Task: estimate the v2-sregTM result for Fe4Co3 (R-3m).
Answer: DOS near EF (about ±0.2 eV) 0.509 states/eV per atom, spin polarisation near the Fermi level -43.52 % and maximum site-projected spin moment 2.788 Bohr magnetons

Q: What does PBEsol give for a (10-10)-oriented surface of trigonal HgBi2 (P-3m1) (3.9-Å-thick slab)?
A: The DOS near EF (about ±0.2 eV) is 0.379 states/eV per atom.

Q: What does HISS give for the (100) surface of UMn4P2 (P42/mnm) (10.4 Å film) (remark: doubtful)?
A: The DOS near EF (about ±0.2 eV) is 0.264 states/eV per atom.

Task: estimate the r²SCAN result for a (010)-oriented surface of MnP-type IrSi (Pnma) (6.5-Å-thick slab).
Answer: DOS near EF (about ±0.2 eV) 0.434 states/eV per atom

Q: What does HSE06 give for the (100) surface of GeSiC (I-4m2) (10.0 Å film)?
A: The DOS near EF (about ±0.2 eV) is 0.145 states/eV per atom.

Q: What does HSE06 give for a (001)-oriented surface of monoclinic Pd3Ni2 (C2/c) (8.6-Å-thick slab)?
A: The DOS near EF (about ±0.2 eV) is 0.259 states/eV per atom, the spin polarisation near the Fermi level is -18.99 % and the maximum site-projected spin moment is 1.483 Bohr magnetons.

Task: estimate the HSE06 result for a (110)-cut slab of PtAg3Zn4 (approx. thickness 8 Å, Cu instead of the outermost Ag).
Answer: DOS near EF (about ±0.2 eV) 0.255 states/eV per atom

Task: estimate the EV93 result for a (11-20)-oriented surface of trigonal Co2PtTe6 (P-31m) (6.7-Å-thick slab) (remark: doubtful).
Answer: DOS near EF (about ±0.2 eV) 0.880 states/eV per atom

Q: What does PBEsol give for the (100) surface of Y2Al3Si2 (C2/m) (9.9 Å film)?
A: The DOS near EF (about ±0.2 eV) is 0.599 states/eV per atom.

Task: estimate the r2SCAN+SOC result for a (001)-oriented surface of cubic ordered Si0.5Sn0.5 (I213) (10.7 Å slab, dangling bonds saturated with H).
Answer: DOS near EF (about ±0.2 eV) 0.094 states/eV per atom

Task: estimate the HSE06 result for a (001)-oriented surface of orthorhombic Nb (Cccm) (7.2-Å-thick slab).
Answer: DOS near EF (about ±0.2 eV) 1.173 states/eV per atom

Q: What does WC give for trigonal CoPd (P-3m1)?
A: The DOS near EF (about ±0.2 eV) is 1.177 states/eV per atom, the spin polarisation near the Fermi level is -59.07 % and the maximum site-projected spin moment is 1.865 Bohr magnetons.
When CoPd (alloy, Fm-3m) is measured, the ordered moment is 2 μB (for Co, neutron diffuse scattering).

Q: What does PBEsol give for monoclinic MnCu2Zn6 (C2/m) (remark: not the ground state)?
A: The DOS near EF (about ±0.2 eV) is 0.427 states/eV per atom, the spin polarisation near the Fermi level is -34.30 % and the maximum site-projected spin moment is 3.149 Bohr magnetons.

Q: What does PBEsol give for a (010)-oriented surface of monoclinic CoCu2Al (C2/m) (5.4-Å-thick slab)?
A: The DOS near EF (about ±0.2 eV) is 0.679 states/eV per atom and the maximum site-projected spin moment is 1.324 Bohr magnetons.

Q: What does PBEsol give for RhNiZn2 (Fm-3m)?
A: The DOS near EF (about ±0.2 eV) is 0.349 states/eV per atom and the Fermi velocity averaged over the Fermi surface is 5.439 10⁵ m/s.

Task: estimate the r²SCAN result for a (11-20)-oriented surface of rhombohedral CaAg2Ga (R-3m) (11.3-Å-thick slab).
Answer: DOS near EF (about ±0.2 eV) 0.561 states/eV per atom